Crystal; Space group; Functional; Result; lab value
Ag2Nb(S2)(P2S6); Pnma; BEEF-vdW; volume 22.7 Å³ per atom; volume = 20.92 Å³/atom (diffraction)
rock-salt ytterbium monoselenide; Fm-3m; r²SCAN+D4; bulk modulus 58 GPa; bulk modulus = 61 GPa (powder, high-pressure X-ray diffraction)
α-dibismuth trimolybdenum dodecaoxide; -; HSE06, corrected for spin-orbit coupling; energy of formation -1.66 eV per atom; -
C15 HfCo2; Fd-3m; HSE06+D3; "spin moment of Hf 0.47 μB; spin moment of Co 1.63 μB"; -